Ge3Si3N8 [Imm2], +1.5% biaxial strain in the (100) plane
functional: MACE-MPA-0 (machine-learned potential)
cell volume per atom: 9.5 Å3/atom

ZnCdCu₂F₈ [I422, no. 97]
functional: DFT (PBE)
cell volume per atom: 12.0 Å3/atom

Hf2MoS3Te3 [Cm]
functional: vdW-DF
cell volume per atom: 26.8 Å3/atom

GeSi₂N₄ [Pm, no. 6], biaxially strained by +1% in the (001) plane
functional: PET-OMat-S (machine-learned potential)
cell volume per atom: 11.4 Å3/atom

fluorite-type PtIn₂
functional: DFT (PBE)
cell volume per atom: 22.9 Å3/atom
experiment: volume = 21.37 Å³/atom (diffraction)

In₆As₅Sb [Pm, no. 6]
functional: r2SCAN meta-GGA
cell volume per atom: 29.6 Å3/atom

Rb₂YV₅O₁₅ [Cmmm, no. 65]
functional: PBE+U
cell volume per atom: 12.1 Å3/atom

TaTi₂RuO₈ [Pmmm, no. 47]
functional: r2SCAN meta-GGA
cell volume per atom: 10.9 Å3/atom